Ca$_{3}$Ag$_{3}$PAs$_{2}$ (P$\bar{6}$, no. 174), (0001)-plane biaxial strain: -2.4% by PBEsol → strain energy 10.11 meV atom⁻¹, half-trace of the in-plane stress tensor (compression negative) -3.490 GPa
BaPbSn2O6 (P4/mmm) by PBEsol (remark: doubtful: it includes the strain energy of another functional's geometry) → formation energy -1.86 eV atom⁻¹
TaCuAl$_{10}$ (R$\bar{3}$, no. 148), under uniaxial strain of -1% in the [0001] direction by EAM (force field) (remark: doubtful: it relaxed to a cell whose proportions differ from the given one's by over 8%) → strain energy 0.483 meV atom⁻¹, uniaxial tensile stress (negative in compression) -0.944 GPa
Li$_{2}$Pd (P6/mmm, no. 191) by r²SCAN → D(E) averaged from about 0.2 eV below to about 0.2 eV above E$_{F}$ 0.226 states/eV per atom, average electron speed at the Fermi level 8.976 10⁵ m/s
LaIrGe3 (I4mm), on the lattice of LaIrSi3 by PBE → calculated bandgap 0.00 eV; vs measured: unstrained LaIrGe3 (I4mm): band gap 0 eV (a metal, no gap)
In$_{2}$AsSb (P$\bar{4}$m2, no. 115), biaxially strained by -2.25% in the (100) plane, cell otherwise fixed by PBE → strain energy 10.98 meV atom⁻¹, half-trace of the in-plane stress tensor (compression negative) -2.493 GPa
CoNiSi$_{2}$ (Pmn2$_{1}$, no. 31) by optB88-vdW → D(E) averaged from about 0.2 eV below to about 0.2 eV above E$_{F}$ 0.348 states/eV per atom
Hg$_{2}$SeTe (P$\bar{4}$m2, no. 115), under uniaxial strain of -4.5% in the [001] direction by LDA → strain energy 3.706 meV atom⁻¹, uniaxial tensile stress (negative in compression) -0.837 GPa
Fe$_{7}$Ni (Im$\bar{3}$m, no. 229), under uniaxial strain of +3% in the [110] direction by PBE → spin polarisation of the electronic states near the Fermi level -28.36 %, largest local spin magnetic moment μ$_{spin}$ 2.592 Bohr magnetons, strain energy 6.148 meV atom⁻¹, uniaxial tensile stress (negative in compression) 5.994 GPa
BaCaTi2O6 (P4/mmm), +0.75% biaxial strain in the (001) plane by PBEsol → cell volume per atom 12.1 Å3/atom
calcium monosilicide (CaSi) (Fm$\bar{3}$m, no. 225) by PBE+D3(BJ) → D(E) averaged from about 0.2 eV below to about 0.2 eV above E$_{F}$ 1.887 states/eV per atom, average electron speed at the Fermi level 3.109 10⁵ m/s, ΔE relative to Cmcm 802.8 meV atom⁻¹
Fe7Co5Ni2 (P2/m), +1% uniaxial strain along [001] by EAM (force field) → strain energy 0.262 meV atom⁻¹, uniaxial tensile stress (negative in compression) 0.738 GPa
B2 MgAg (Pm$\bar{3}$m, no. 221) by PBEsol → D(E) averaged from about 0.2 eV below to about 0.2 eV above E$_{F}$ 0.285 states/eV per atom, average electron speed at the Fermi level 12.87 10⁵ m/s
BaGd (Pm-3m) by LDA → average electron speed at the Fermi level 1.427 10⁵ m/s, largest local spin magnetic moment μ$_{spin}$ 6.831 Bohr magnetons
FeCo$_{8}$Ni (P3m1, no. 156) by PET-OMat-S (machine-learned potential) → elastic stiffness constant C$_{44}$ 74.24 GPa
Si$_{3}$Ge$_{3}$N$_{8}$ (Cc, no. 9), +5.4% [001]/[010] shear strain by PBEsol → strain energy 11.03 meV atom⁻¹, shear stress 5.706 GPa